Q: What does DFT (PBEsol) give for Al2PSb (#160)?
A: The atomic volume is 24.5 Å³ per atom.

Task: estimate the DFT (PBEsol) result for lanthanum zinc titanate (#225).
Answer: atomic volume 12.0 Å³ per atom
In experiments on La2ZnTiO6 (P21/c), the volume is 12.33 Å³/atom (diffraction).

Task: estimate the MACE-MPA-0 (machine-learned potential) result for RuCoNiGe6 (#5).
Answer: atomic volume 16.1 Å³ per atom

Q: What does vdW-DF-cx give for ZrMn4Al8 (#139) (external pressure of 8 GPa)?
A: The atomic volume is 13.4 Å³ per atom.

Task: estimate the DFT (PBEsol) result for KFe2P2 (#139).
Answer: atomic volume 17.4 Å³ per atom

Q: What does PET-OMat-S+D3(BJ) (machine-learned potential) give for VOF3 (Pnc2) (+0.75% biaxial strain in the (100) plane)?
A: The atomic volume is 13.9 Å³ per atom.
Measurements on unstrained VOF3 (P21/c) find a volume of 13.02 Å³/atom (183 K, diffraction).

Task: estimate the DFT (PBEsol) result for wurtzite AlSb (P63mc) (started as wurtzite).
Answer: atomic volume 30.2 Å³ per atom
Experiment gives AlSb (F-43m) a volume of 28.86 Å³/atom (diffraction).

Task: estimate the DFT-LDA result for zirconium triselenide (#11).
Answer: atomic volume 22.5 Å³ per atom
Experiment gives it a volume of 23.89 Å³/atom (diffraction).

Q: What does DFT-LDA give for Pb5C4Ge (#156)?
A: The atomic volume is 19.2 Å³ per atom.

Q: What does PBE+D3(BJ) give for WMoS2Se2 (#8)?
A: The atomic volume is 18.5 Å³ per atom.

Task: estimate the DFT (PBE) result for TaWCN (#156).
Answer: atomic volume 10.8 Å³ per atom

Task: estimate the MEAM (force field) result for Ni2Cu3 (#139) (uniaxial strain ε = +1% along [110]).
Answer: atomic volume 11.5 Å³ per atom

Task: estimate the PET-OMat-S (machine-learned potential) result for W2MoO9 (#164) (ε_biax = +1.2% in the (11-20) plane).
Answer: atomic volume 14.4 Å³ per atom

Task: estimate the DFT (PBE) result for AgBaGaF6 (#149).
Answer: atomic volume 17.8 Å³ per atom

Q: What does PBE+U give for Eu2SrTi3O9 (#194)?
A: The atomic volume is 12.7 Å³ per atom.

Q: What does DFT (PBE) give for LiAlSe2 (R3m)?
A: The atomic volume is 23.8 Å³ per atom.